1. cubic calcium fluoride: HSE06@PBE calculated band gap 9.49 eV [measured: band gap 12.11 eV (fluorite, 298 K)]
2. ordered LiIn0.5Ga0.5O2 (P-3m1): MACE-MPA-0 (machine-learned potential) energy of formation -1.79 eV per atom
3. HfSSe (P2/m), nanosheet, 3-layer slab: DFT-PBE ionization potential 5.71 eV
4. magnesium silicon nitride (MgSiN2) (P3m1), S-on-N substitution (3-fold site), site fraction 1/18: DFT-PBEsol lattice constant a 3.151 Å, lattice constant c 5.306 Å, mean distance from the doped site to its 3 nearest neighbours 2.312 Å, change in volume per atom 5.029 %
5. Ba2Ag2PBi (P-6m2): r2SCAN+D3(BJ) (remark: doubtful) density of states within about 0.2 eV of the Fermi level 0.039 states/eV per atom
6. CdZnSSe (P3m1), Sb substituting for Cd, 11.1% Sb: TPSS calculated widest gap near the Fermi level 0.965 eV, calculated gap between filled and empty levels 0.000 eV [measured: Cd0.5Zn0.5S0.5Se0.5 (wurtzite, P63mc): band gap 2.45 eV (film, 300 K, optical transmission)]
7. SrLi3 (Fm-3m): DFT-PBE (remark: doubtful: it includes the strain energy of another functional's geometry) energy of mixing from Sr and Li in the Im-3m structure 42.46 meV/atom
8. In3Ga2AlN6 (P3m1), neutral In-site vacancy (site 1 of 3), supercell size: 36 atoms: DFT-PBE net spin moment of the cell 2.994 μB, largest spin moment on one atom 0.548 μB